Simulation summary

Within DFT-r2SCAN, Al$_6$PAs$_5$ (space group Pm, #6) ((001) in-plane biaxial strain of -1.5%) is found to have a hole mass (harmonic mean over directions) of 0.289 m_e, an energy relative to the unstrained cell of 5.814 meV/atom and a mean in-plane stress, positive in tension of -2.814 GPa.

KBiPb$_2$O$_6$ (space group I$\bar{4}$2m, #121) was studied in DFT-r2SCAN (remark: doubtful), where its hole mass (harmonic mean over directions) equals 2.541 m_e.

Within DFT-PBEsol, an isolated sheet of ScAlO$_3$ (remark: doubtful) is found to have a hole mass (harmonic mean over directions) of 8.677 m_e.

Within rSCAN, BaPbTi$_2$O$_6$ (space group P4/mmm, #123) (remark: doubtful) is found to have a hole mass (harmonic mean over directions) of 1.092 m_e.

Sn$_4$GeSeTe$_4$ (space group R3m, #160) (in the Pb$_4$GeSeTe$_4$ lattice) was studied in DFT-PBEsol, where its hole mass (harmonic mean over directions) equals 0.156 m_e.

Within DFT-PBEsol, PbHf2SiO8 (space group Imm2) is found to have a hole mass (harmonic mean over directions) of 1.782 m_e.

TiSn$_2$S$_4$Se$_2$ (space group P$\bar{3}$m1, #164) was studied in PBE+D3(BJ) (remark: doubtful: the gap is so narrow that the bands may be inverted), where its hole mass (harmonic mean over directions) equals 0.403 m_e.

Measurements on WS2 (single layer, P63/mmc) find a hole mass of 0.39 m_e (monolayer, film, 300 K, parabolic fit of ARPES bands). rhombohedral WS$_2$ ((0001) in-plane biaxial strain of -2.4%) was studied in PBE+D3(BJ), where its hole mass (harmonic mean over directions) equals 0.740 m_e, its energy relative to the unstrained cell equals 20.17 meV/atom and its mean in-plane stress, positive in tension equals -7.929 GPa.